{"compound": "LaMn7O12", "space_group": "Im-3", "system": "Ge substituting for Mn (4-fold site), 1 in 14", "method": "vdW-DF-C09", "density of states within about 0.4 eV of the Fermi level [states/eV per atom]": 0.373, "spin polarisation near the Fermi level [%]": -8.84, "net spin moment of the cell [μB]": 52.3, "largest spin moment on one atom [μB]": 3.834}
{"compound": "RhCo3Ni2", "space_group": "P3m1", "system": "(11-20) surface, 7.6 Å film", "method": "r2SCAN", "surface energy [J/m²]": 2.34}
{"compound": "Ba2CdAs2", "space_group": "Ibam", "method": "HSE06", "volume [Å³ per atom]": 32.8, "experiment": "Ba2CdAs2 (Cmc21): volume 32.18 Å³/atom (150 K, diffraction)"}
{"compound": "Ta2NbMo3", "space_group": "P4/mmm", "system": "(110)-oriented surface, film 6.8 angstroms in thickness", "method": "r2SCAN", "work function [eV]": 4.67}
{"compound": "Mg3AuAg2", "space_group": "P-3m1", "system": "neutral vacant Ag site (site 1 of 3), 36-atom simulation cell", "method": "r²SCAN+SOC", "remark": "doubtful", "density of states within about 0.4 eV of the Fermi level [states/eV per atom]": 0.267}
{"compound": "InGa2AlP4", "space_group": "P3m1", "system": "(11-20)-oriented surface, film 7.8 angstroms in thickness", "method": "HSE06", "ionization energy [eV]": 6.04}
{"compound": "La2Ir3CuAl4", "space_group": "C222", "system": "neutral Cu-on-La antisite defect, 30-atom simulation cell", "method": "rev-vdW-DF2", "density of states within about 0.4 eV of the Fermi level [states/eV per atom]": 0.589}
{"compound": "CaZnIn", "space_group": "Pnma", "system": "neutral In-on-Zn antisite, 24-atom cell", "method": "PBEsol", "density of states within about 0.4 eV of the Fermi level [states/eV per atom]": 0.406}
{"compound": "Co3Ag2Cu3", "space_group": "Cm", "system": "neutral Cu vacancy (next to 3 Ag, 5 Co and 4 Cu), 24-atom cell", "method": "PBEsol+DMFT", "largest lasting moment of a d shell in the paramagnet [μB]": 1.766, "largest instantaneous moment of a d shell [μB]": 1.905}
{"compound": "NaRuPb2O6", "space_group": "P21/c", "method": "PBEsol", "density of states within about 0.4 eV of the Fermi level [states/eV per atom]": 0.345, "spin polarisation near the Fermi level [%]": 17.45, "largest spin moment on one atom [μB]": 0.712}
{"compound": "PdFe2Cu2Ni2", "space_group": "P-1", "method": "MACE-MPA-0 (machine-learned potential)", "transverse speed of sound in a polycrystal [km/s]": 2.626, "elastic Debye temperature [K]": 379.5}
{"compound": "MgHfSb", "space_group": "Fmmm", "method": "MS-PBEl", "density of states within about 0.4 eV of the Fermi level [states/eV per atom]": 0.429}
{"compound": "AlH3", "space_group": "Cmcm", "system": "neutral vacant H site (site 4 of 4), 72-atom simulation cell", "method": "PBEsol", "mean outward shift of the defect site's first shell of neighbours [Å]": -0.053, "largest shift of a host atom [Å]": 0.108}
{"compound": "Mg2Hf2Pt3", "space_group": "R-3m", "system": "Zr substituting for Hf, sublattice concentration 1/8", "method": "MS-B86bl", "density of states within about 0.4 eV of the Fermi level [states/eV per atom]": 0.452}
{"compound": "Au8In", "space_group": "C2/m", "system": "neutral C at an interstitial site, 27-atom simulation cell", "method": "HSE06", "density of states within about 0.4 eV of the Fermi level [states/eV per atom]": 0.232}
{"compound": "CaRh2GaGe", "space_group": "I4mm", "method": "r2SCAN", "density of states within about 0.4 eV of the Fermi level [states/eV per atom]": 0.387}